Formula, Space group, System, Functional, Remark, Maximum zone-center phonon frequency (no LO-TO splitting) [cm-1], expt.
ZnCu2, I4/mmm, -1% biaxial strain in the (001) plane, PET-MAD-S 1.6 (machine-learned potential), without LO-TO splitting, 202, -
vanadium disilicide, Fddd, -, PET-MAD-S 1.6 (machine-learned potential), without LO-TO splitting, 491, -
anatase titania, I41/amd, +1.2% uniaxial deformation along [001], DFT (PBEsol), without LO-TO splitting, 625, "unstrained TiO2 (anatase, I41/amd): highest zone-centre phonon = 639 cm⁻¹ (powder, Raman)"
Co4Cu, Cm, -, SevenNet-0 (machine-learned potential), without LO-TO splitting, 254, -